{"compound": "SrCa₂MgAu₄", "space_group": "R3̄m", "method": "PBEsol", "atomic volume [Å³/atom]": 22.7}
{"compound": "BaNaSF", "space_group": "P4/nmm", "method": "r²SCAN", "atomic volume [Å³/atom]": 22.5}
{"compound": "MgRuAs", "space_group": "P6̄2m", "method": "PBEsol", "atomic volume [Å³/atom]": 15.4}
{"compound": "ScTi₂N₃", "space_group": "Immm", "method": "PET-MAD-S 1.6 (machine-learned potential)", "atomic volume [Å³/atom]": 10.1}
{"compound": "NiWP₂", "space_group": "P6₃/mmc", "method": "PET-OMat-S (machine-learned potential)", "atomic volume [Å³/atom]": 13.7}
{"compound": "Ta₃TiV₆Cu₂", "space_group": "R3m", "method": "PBEsol", "atomic volume [Å³/atom]": 14.2}
{"compound": "Pd₅AgSn₃", "space_group": "P6₃/mcm", "method": "PBEsol", "atomic volume [Å³/atom]": 16.7}
{"compound": "zincblende copper(I) chloride", "method": "GFN1-xTB (tight binding)", "atomic volume [Å³/atom]": 20.9, "observed": "volume 19.90 Å³/atom (diffraction)"}
{"compound": "Hf₆RuS", "space_group": "P1̄", "method": "PET-OMat-S (machine-learned potential)", "atomic volume [Å³/atom]": 20.4}
{"compound": "teepleite (Na₂H₄BO₄Cl)", "method": "mBEEF", "atomic volume [Å³/atom]": 10.4, "observed": "volume 10.64 Å³/atom (diffraction)"}
{"compound": "Pd₂Co₂Ni₂Si₃", "space_group": "Amm2", "method": "SevenNet-0 (machine-learned potential)", "atomic volume [Å³/atom]": 12.2}
{"compound": "Cu₈TiPt₂", "space_group": "Cm", "method": "PET-OMat-S (machine-learned potential)", "atomic volume [Å³/atom]": 13.0}